{"formula": "MoCuO4", "sg": "Cmmm", "xc": "HSE12s", "magnetic moment per atom [Bohr magnetons per atom]": 0.17}
{"formula": "ε1-Cu3Ge", "sg": "Pmmn", "case": "(001) plane strained biaxially by -1%", "xc": "BEEF-vdW", "density of states within about 0.2 eV of the Fermi energy [states/eV per atom]": 0.274}
{"formula": "CaTaNO2", "sg": "I4/mcm", "xc": "r²SCAN", "calculated lowest direct bandgap [eV]": 1.675, "expt.": "CaTaNO2 (alloy, Pnma): band gap 2.44 eV"}
{"formula": "C2H8CdN2O4Te2", "sg": "P2_1/c", "case": "under 8 GPa", "xc": "r²SCAN", "harmonic mean of the directional hole effective masses [m_e]": 1.371}
{"formula": "PdNiPtSi2", "sg": "Pmc21", "case": "-1.2% biaxial strain in the (100) plane", "xc": "HSE06", "average volume per atom [Å3/atom]": 13.1}
{"formula": "CaIr2Sn7", "sg": "I4/mmm", "xc": "MS-PBEl", "density of states within about 0.2 eV of the Fermi energy [states/eV per atom]": 0.390}
{"formula": "Ba2YNbO6", "sg": "Fm-3m", "xc": "PBEsol", "minimum optical phonon frequency ω_min at the Γ point (imaginary modes negative) [cm^-1]": -103.2, "average ε_∞": 4.877, "polarization-averaged long-wavelength refractive index": 2.208, "optical birefringence (extraordinary minus ordinary)": 0.000}
{"formula": "Mo2IrO6", "sg": "P-3m1", "case": "under 2.5 GPa", "xc": "CHGNet 0.3.0 (machine-learned potential)", "remark": "not the ground state", "average volume per atom [Å3/atom]": 10.3}
{"formula": "Mn2Al3Ga3", "sg": "P2/m", "xc": "r²SCAN", "density of states within about 0.2 eV of the Fermi energy [states/eV per atom]": 0.413, "spin polarization around the Fermi energy [%]": 26.92, "largest local spin magnetic moment μ_spin [Bohr magnetons]": 2.555}
{"formula": "La3Au2Ga2", "sg": "C2/m", "xc": "r²SCAN", "mean distance between the gold site and the 3 closest atoms [Å]": 2.789}
{"formula": "Ag3TlZrS4", "sg": "P-43m", "case": "(001) plane strained biaxially by -0.5%", "xc": "r²SCAN", "average volume per atom [Å3/atom]": 27.2}
{"formula": "rock salt InTe", "case": "-1.2% [111] uniaxial strain", "xc": "PBEsol", "average volume per atom [Å3/atom]": 28.8, "expt.": "unstrained InTe (Fm-3m): volume 29.22 Å³/atom (diffraction)"}
{"formula": "PtCoCu6", "sg": "P4/mmm", "case": "+2.4% biaxial strain in the (001) plane", "xc": "LDA", "magnetic moment per atom [Bohr magnetons per atom]": 0.17}
{"formula": "Mg4NiPtS8", "sg": "C2/m", "case": "+1.6% [100] uniaxial strain", "xc": "r²SCAN", "average volume per atom [Å3/atom]": 19.5}
{"formula": "AuCuIn2Sn4", "sg": "P3m1", "xc": "LDA", "remark": "doubtful: it includes the strain energy of another functional's geometry", "ΔE_f [eV per atom]": 0.03}
{"formula": "NiAuSn4", "sg": "P4/mmm", "case": "on the lattice of NiAuIn4", "xc": "r²SCAN", "R(589 nm) [%]": 69.77, "refractive index at 589 nm": 2.933, "extinction coefficient at 589 nm": 4.832, "refractive index at 193 nm": 1.026, "extinction coefficient at 193 nm": 2.101}